compound	symmetry	case	measured	method	remark	result
Na5CuN2	I4/mmm	-	-	mBEEF	-	calculated band gap 0.00 eV
triclinic C$_6$H$_{11}$NO$_5$	P1, no. 1	-	volume = 8.15 Å³/atom (150 K, diffraction)	vdW-DF3-opt1	-	volume 7.8 Å³ per atom
MnCo2Al3	I4/mmm	-	-	PET-OMat-S (machine-learned potential)	-	shear modulus (Hill average) 91.77 GPa; Young's modulus (Hill average) 231.4 GPa; elastic constant C11 312.3 GPa; elastic constant C12 45.10 GPa; elastic constant C13 123.1 GPa; elastic constant C33 243.4 GPa
monoclinic C$_{22}$H$_{18}$N$_4$O$_6$S$_2$	P2$_1$/c, no. 14	+0.5% axial strain in the [100] direction	-	CAM-B3LYP	doubtful: the k-mesh, or the interpolation on it, may be too coarse	calculated smallest direct gap 4.495 eV